Calculated properties

[r²SCAN] Al3Fe5B2 (P4/mbm): density = 5.90 g/cm³, energy above competing phases = 114 meV/atom, cohesive energy = 4.81 eV/atom, states at Fermi level = 0.43 per eV per atom
[r²SCAN] Co2Sc3 (R-3): shear modulus = 20 GPa, Young's modulus = 55 GPa
[RPBE] IrNiZr (11-20) (P63/mmc): adsorption energy of O by RPBE = -1.85 eV
[diffusion Monte Carlo on cohesion (with LDA's fixed nodes)] Zr2Se3S3 (Pm): cohesive energy by diffusion Monte Carlo = 4.91 eV per atom
[r²SCAN] Ti3S4 (C2/m): volume = 17.2 Å³ per atom
[DD-RSH-CAM with spin-orbit coupling] ZnCdSi2As4 (I-4): calculated band gap = 1.73 eV
[r²SCAN] Cd2BaCl6 (P-31m): magnetic moment = 0.00 μB per atom
[r2SCAN+U+rVV10] SnGa2Y2Ge2O12 (P-1), without spin polarization: calculated band gap = 3.15 eV
[r²SCAN] Lu3Fe2Si3 (Cmcm): volume = 17.4 Å³ per atom
[r²SCAN] AlSrSi5O2N7 (P1): formation energy = -1.75 eV per atom
[r²SCAN] ScTi2Al5 (I4/mmm), (114) surface: surface energy = 1.57 J/m²
[AFQMC on cohesion (against r2SCAN)] MgZnO2 (P3m1): correction by AFQMC to the cohesive energy = -0.02 eV per atom
[AFQMC on cohesion (against r2SCAN+rVV10)] anti-Ruddlesden-Popper Ba4Sb2O (I4/mmm): correction by AFQMC to the cohesive energy = -0.29 eV per atom
[HSE06] ZrVO4 (P2/c): largest atomic moment = 0.76 μB, magnetisation = 0.00 T, lead of parallel spins over the best other order = -2 meV per magnetic atom
[r²SCAN] Mn5O8 (31-1) (C2/m): surface energy = 0.96 J/m²
[r2SCAN+rVV10] In4Pb3O12 (P-1): bulk modulus = 163 GPa
[r²SCAN] Ag2SiS3 (Cmc21): bulk modulus = 57 GPa
[r²SCAN] Ni2Fe7 (P-3m1): density = 8.08 g/cm³, energy above competing phases = 24 meV/atom, cohesive energy = 4.70 eV/atom, states at Fermi level = 0.58 per eV per atom
[r²SCAN] indium fluoride (InF3) (R-3c): magnetic moment = 0.00 μB per atom
[PBEsol+DMFT at 600 K with J = 0.3 eV] IrBiBa2O6 (R-3), j: 0.3, double counting: following, bands: pbesol, kelvin: 600: magnetic ions' share of the states at the poorer edge of the gap by DMFT, taken as 0 if there is no gap or a wide band sets it = 0.00 %
[HSE06] NaLiFe2Sn4O12 (C2): largest atomic moment = 4.03 μB, magnetisation = 0.00 T, lead of parallel spins over the best other order = -5 meV per magnetic atom
[HSE06] ScY3O6 (Ia-3): calculated least direct gap = 5.37 eV
[r²SCAN] Co15La2Li2 (R-3m): formation energy = 0.03 eV per atom
[AFQMC on the volume (with the RPA's size correction)] scheelite-type calcium molybdate (I41/a): bulk modulus by AFQMC = 79.1 GPa, volume by AFQMC = 12.94 Å³ per atom, correction by AFQMC to the volume = -0.1 %; vs experiment: bulk modulus 82 GPa (high-pressure X-ray diffraction), volume 12.98 Å³/atom (diffraction)
[r2SCAN+rVV10] BeGeAs2 (I-42d): formation energy = -0.24 eV per atom
[G0W0@HSE06] Ta3Bi7O18 (P1): least direct gap by G0W0 from HSE06 = 4.40 eV, excess of the least direct gap over the band gap by G0W0 from HSE06 = 0.19 eV
[r²SCAN] Y3GaO (Cmcm): largest atomic moment = 0.11 μB, magnetisation = 0.00 T, size of the spin polarisation at Fermi level = 0.00 %
[HSE06] β-Cu2BaS2: calculated least direct gap = 1.44 eV, calculated band gap with spin-orbit coupling = 1.44 eV; vs experiment: Cu2BaS2 (α, Pnma): band gap 2.3 eV
[r²SCAN] RhCoCa3O6 (11-23) (R-3c): surface energy = 1.21 J/m²
[r2SCAN+rVV10] Al2CS (I-42d): formation energy = -0.73 eV per atom
[r2SCAN with spin-orbit coupling, self-consistent] dicobalt boride (Co2B) (I4/mcm): self-consistent anisotropy constant K in r2SCAN = -2.09 MJ/m³, self-consistent anisotropy energy per magnetic atom in r2SCAN = -0.168 meV
[r²SCAN] Y3Au4Zn2 (Amm2): volume = 20.8 Å³ per atom